trigonal Hf₂VC₃ (101̄0) surface (P3̄m1), 5.5 Å thick / PBEsol / workfunction: 3.46 eV
NbMo2SSe5, neutral S-on-Se antisite (site 2 of 5) in a sheet, 27-atom cell / rMS-RPBEl / workfunction: 5.36 eV
TiAg, (101)-oriented film, ca. 14 Å thick, outermost silver exchanged for cadmium / HSEsol / workfunction: 4.15 eV
TiMoSi (Pnma), (001) surface, 4.0 Å film / PBEsol / workfunction: 4.63 eV
hexagonal SnAs (101̄0) surface (P6₃/mmc), 3.4 Å thick / HSE06 (remark: doubtful) / workfunction: 4.66 eV
CaSn4Se6, (100) film, about 9 Å thick (on the ordered crystal's own axes) / HSE06 / workfunction: 4.92 eV
orthorhombic Rh₅Sn (010) surface (Cmmm), 11.6 Å thick / r2SCAN / workfunction: 4.87 eV
rocksalt InSe (001) surface, 8.7 Å thick / LDA / workfunction: 4.65 eV; vs expt.: InSe (R3m): work function = 4.5 eV ((001) face, XPS secondary-electron cutoff)
orthorhombic Mn₂Fe₂Co (010) surface (Fmmm), 7.9 Å thick / r2SCAN (remark: doubtful) / workfunction: 4.23 eV
tetragonal LaYAgAl (110) surface (P4mm), 7.6 Å thick / PBEsol / workfunction: 3.24 eV
trigonal ZnIr₂Sn₂ (112̄0) surface (P3̄m1), 8.7 Å thick / r²SCAN+rVV10 / workfunction: 4.78 eV
rhombohedral Au₂Cu₃InSn₆ (112̄0) surface (R3̄), 7.5 Å thick / HSE12s / workfunction: 4.39 eV